Formula & Space group & Theory & Shear modulus G [GPa] & Elastic modulus [GPa] & Lateral contraction ratio ν & Theoretical density [g/cm³] & Hydrostatic bulk modulus [GPa] & Ranganathan–Ostoja-Starzewski anisotropy index & measured \\
\hline
O$_6$Sr$_2$VW & C2/m & r2SCAN+U & 83.1 & 215 & 0.29 & 6.82 & 173 & 0.46 & - \\
CsTl2F7 & Cmmm & r2SCAN & 25.1 & 66.6 & 0.33 & 6.44 & 62.4 & 1.8 & - \\
C$_8$H$_{12}$BrNO$_3$ & P1 & r2SCAN+rVV10 & 6.4 & 16.1 & 0.27 & 1.79 & 11.5 & 1.2 & - \\
Pt5SiSb & P4/mmm & r2SCAN & 25.5 & 73.4 & 0.44 & 16.5 & 209 & 31 & - \\
Co$_2$Fe$_5$ & P$\bar{1}$ & r2SCAN & 101 & 260 & 0.28 & 8.23 & 196 & 0.54 & - \\
LiO$_5$SiTa & P2$_1$/c & r2SCAN & 66.5 & 171 & 0.29 & 5.15 & 132 & 1.2 & - \\
C$_8$H$_8$Br$_4$ & P2$_1$/c & r2SCAN+rVV10 & 7.9 & 19.6 & 0.24 & 2.73 & 12.4 & 0.50 & - \\
C$_{36}$H$_{34}$CoN$_2$O$_6$ & P$\bar{1}$ & r2SCAN+rVV10 & 7.1 & 18.4 & 0.29 & 1.45 & 12.8 & 5.3 & - \\
Nb$_2$PtS$_4$Se$_2$ & C2/m & r2SCAN+rVV10 & 25.8 & 64.9 & 0.26 & 6.06 & 34.5 & 3.5 & - \\
C$_4$H$_{12}$BKO$_{12}$Sr & P1 & r2SCAN+rVV10 & 16.1 & 42.8 & 0.33 & 2.30 & 39.9 & 0.84 & - \\
Al$_3$Ba$_3$Si$_2$ & Cmcm & r2SCAN & 30.2 & 72.3 & 0.20 & 3.81 & 39.6 & 0.15 & - \\
Nb$_6$PdPt & Pm$\bar{3}$ & r2SCAN & 84.5 & 223 & 0.32 & 10.3 & 206 & 0.73 & - \\
MgNa$_2$O$_4$Si & Pc & r2SCAN & 37.9 & 98.2 & 0.30 & 2.68 & 78.9 & 0.69 & - \\
CuSrZn$_2$ & R3m & r2SCAN & 23.0 & 60.2 & 0.31 & 5.41 & 50.3 & 3.3 & - \\
La$_4$Pd$_3$Zn & Pmm2 & r2SCAN & 12.2 & 34.4 & 0.41 & 7.46 & 60.8 & 1.3 & - \\
ordered Hf$_{0.125}$Ti$_{0.875}$N & Fm$\bar{3}$m & r2SCAN & 193 & 474 & 0.23 & 6.64 & 291 & 0.13 & - \\
Ag$_4$LaMg & F$\bar{4}$3m & r2SCAN & 28.7 & 76.5 & 0.33 & 7.75 & 76.4 & 0.25 & - \\
AlInSe$_3$ & P6$_1$ & r2SCAN+rVV10 & 18.0 & 45.7 & 0.27 & 4.74 & 33.1 & 0.06 & - \\
Ti10ZnSb5 & I422 & r2SCAN & 66.8 & 170 & 0.27 & 6.64 & 124 & 0.21 & - \\
Ca2Sb2O7 & Imma & r2SCAN & 96.4 & 240 & 0.24 & 5.17 & 155 & 0.08 & bulk modulus = 154.6 GPa (295 K, high-pressure X-ray diffraction to 9.23 GPa) \\
Hf$_2$Ni$_9$Y & R$\bar{3}$m & r2SCAN & 76.5 & 201 & 0.32 & 10.2 & 183 & 0.21 & - \\
Co$_3$La$_2$Si$_5$ & Ibam & r2SCAN & 72.5 & 183 & 0.26 & 6.12 & 126 & 0.39 & - \\
C$_3$LaScW$_2$ & Cm & r2SCAN & 89.5 & 226 & 0.26 & 9.31 & 153 & 0.42 & - \\
Pt$_2$Te$_3$ & R$\bar{3}$m & r2SCAN+rVV10 & 36.3 & 91.6 & 0.26 & 10.7 & 53.4 & 2.2 & - \\